DFT results

When Se_B^{0} in tetragonal BPSe4 in I-4 (30-atom simulation cell) is calculated with PBEsol (remark: doubtful: the moment doesn't fit the electron count, so bands are partly filled on this k-mesh), the calculated maximum bandgap in the neighbourhood of the Fermi energy is 0.508 eV and the calculated occupied-unoccupied gap is 0.000 eV.
We ran TPSSh on CuSiO3 in Pmma (remark: not the ground state; doubtful) and found that its calculated maximum bandgap in the neighbourhood of the Fermi energy is 2.272 eV. As measured, CuSiO3 (dehydrated dioptase, R-3) has a band gap of 3.52 eV (powder, 300 K, UV-VIS reflectance).
We ran HSE06 on a neutral Se vacancy (next to 3 As) in a sheet of BiAsSe3 (45-atom cell) and found that its calculated maximum bandgap in the neighbourhood of the Fermi energy is 1.091 eV.
When Te_Se in triclinic IrGeSe in P-1 (1 in every 12 substituted) is calculated with PBE0-1/3+SOC, the calculated maximum bandgap in the neighbourhood of the Fermi energy is 2.498 eV and the calculated occupied-unoccupied gap is 2.498 eV.
When Mg substituting for In in In2GaAlSb4 in Amm2 (1 in 8) is calculated with r2SCAN, the calculated maximum bandgap in the neighbourhood of the Fermi energy is 0.288 eV and the calculated occupied-unoccupied gap is 0.000 eV.
We ran GFN1-xTB (tight binding) on V_Se^{0} in orthorhombic Mo3WS6Se2 in Imm2 (24-atom simulation cell) (remark: doubtful: it relaxed to a cell whose proportions differ from the given one's by over 8%) and found that its calculated maximum bandgap in the neighbourhood of the Fermi energy is 0.558 eV and its calculated occupied-unoccupied gap is 0.558 eV.
When Y_Ba in hexagonal BaLiAs in P-6m2 (1 in every 8 substituted) is calculated with HSE06, the calculated maximum bandgap in the neighbourhood of the Fermi energy is 0.636 eV, the calculated occupied-unoccupied gap is 0.235 eV, the net spin magnetic moment per cell is 1 μ_B and the maximum spin magnetic moment on a single atom is 0.080 μ_B.
When rhombohedral ordered In0.75Ga0.25P in R3m is calculated with HSE06, the calculated maximum bandgap in the neighbourhood of the Fermi energy is 1.312 eV and the calculated occupied-unoccupied gap is 1.312 eV. In experiments on In0.75Ga0.25P (P63mc), the band gap is 1.6 eV (nanostructure, 10 K, photoluminescence assigned to band-to-band emission).
When ordered inverse spinel zinc orthotitanate is calculated with LDA, the calculated maximum bandgap in the neighbourhood of the Fermi energy is 2.228 eV and the calculated occupied-unoccupied gap is 2.228 eV. Experiment gives Zn2TiO4 (cubic inverse spinel, Fd-3m) an optical gap of 3.56 eV (direct Tauc plot, phase assigned within multiphase powder, diffuse reflectance Tauc plot).
When Cd_Tl in tetragonal VTlCs2Se4 in I-42m (1 in every 4 substituted) is calculated with PBEsol, the calculated maximum bandgap in the neighbourhood of the Fermi energy is 0.706 eV and the calculated occupied-unoccupied gap is 0.329 eV.
We ran DD-RSH-CAM on Te_Se in orthorhombic ZnHgSSe in P2221 (with 25% tellurium) and found that its calculated maximum bandgap in the neighbourhood of the Fermi energy is 1.171 eV and its calculated occupied-unoccupied gap is 1.171 eV.
When Hf_Ag in chalcopyrite silver aluminum telluride (1 in every 10 substituted) is calculated with r2SCAN (remark: doubtful: the moment doesn't fit the electron count, so bands are partly filled on this k-mesh), the calculated maximum bandgap in the neighbourhood of the Fermi energy is 1.007 eV and the calculated occupied-unoccupied gap is 0.000 eV. In the lab, undoped AgAlTe2 (I-42d) shows a band gap of 2.27 eV (300 K, room-temperature measurement quoted from Tell et al.).
When Te_S (next to 3 Cd and 1 Mg) in tetragonal ordered Mg0.2Cd0.8S in I-4 (with 20% tellurium) is calculated with HSE06, the calculated maximum bandgap in the neighbourhood of the Fermi energy is 2.241 eV and the calculated occupied-unoccupied gap is 2.241 eV.
We ran r2SCAN on rhombohedral NbCu3S3Se in R3m and found that its calculated maximum bandgap in the neighbourhood of the Fermi energy is 1.729 eV and its calculated occupied-unoccupied gap is 1.729 eV.
We ran r²SCAN+D3(BJ) on trigonal Ga8TeSe4S3 in P3m1 and found that its calculated maximum bandgap in the neighbourhood of the Fermi energy is 0.720 eV and its calculated occupied-unoccupied gap is 0.720 eV.
We ran GW (G₀W₀@r²SCAN) on 2H-tungsten diselenide and found that its calculated maximum bandgap in the neighbourhood of the Fermi energy is 1.374 eV and its calculated occupied-unoccupied gap is 1.374 eV. In experiments on it, the band gap is 1.2 eV (2H).
We ran HISS on Bi_Se in tetragonal magnesium selenide (MgSe) in P42/mnm (1 in every 16 substituted) and found that its calculated maximum bandgap in the neighbourhood of the Fermi energy is 1.552 eV, its calculated occupied-unoccupied gap is 1.552 eV, its net spin magnetic moment per cell is 1 μ_B and its maximum spin magnetic moment on a single atom is 0.347 μ_B. In the lab, undoped MgSe (zinc blende, F-43m) shows a band gap of 4.05 eV (300 K).
When Te_S (site 1 of 3) in orthorhombic silver thioarsenate (Ag3AsS4) in Pmn21 (1 in every 16 substituted) is calculated with LDA (remark: doubtful), the calculated maximum bandgap in the neighbourhood of the Fermi energy is 0.594 eV.
When Ni_Zn in chalcopyrite zinc germanium arsenide (with 10% nickel) is calculated with HSE06 (remark: doubtful: the cells may be in different spin or electronic states, so their differences needn't come from the stated change), the calculated maximum bandgap in the neighbourhood of the Fermi energy is 0.874 eV, the calculated occupied-unoccupied gap is 0.000 eV, the net spin magnetic moment per cell is 0.500 μ_B and the maximum spin magnetic moment on a single atom is 0.747 μ_B. In the lab, undoped ZnGeAs2 (I-42d) shows a band gap of 1.16 eV (thermal gap, extrapolated to 0 K, conductivity).
When Cd_Ni in hexagonal barium nickelate (BaNiO3) in P63mc (1 in every 6 substituted) is calculated with HSE06, the calculated maximum bandgap in the neighbourhood of the Fermi energy is 1.693 eV, the calculated occupied-unoccupied gap is 1.412 eV, the net spin magnetic moment per cell is 2 μ_B and the maximum spin magnetic moment on a single atom is 0.304 μ_B.
We ran r²SCANh on monoclinic LaKGeSe4 in P21 and found that its calculated maximum bandgap in the neighbourhood of the Fermi energy is 2.725 eV and its calculated occupied-unoccupied gap is 2.725 eV.
We ran HSE06 on rhombohedral Zn2Cd2S3Te in R3m and found that its calculated maximum bandgap in the neighbourhood of the Fermi energy is 0.516 eV and its calculated occupied-unoccupied gap is 0.516 eV.
When Ti_In (next to 3 As and 1 P) in monoclinic Ga3In4P3As4 in Cm (1 in every 12 substituted) is calculated with HSE06 (remark: doubtful), the calculated maximum bandgap in the neighbourhood of the Fermi energy is 0.754 eV and the maximum spin magnetic moment on a single atom is 0.866 μ_B.
We ran LDA on V_Se^{0} in tetragonal ordered Hg0.5Zn0.5Se in P-4m2 (32-atom simulation cell) and found that its calculated maximum bandgap in the neighbourhood of the Fermi energy is 0.890 eV and its calculated occupied-unoccupied gap is 0.890 eV.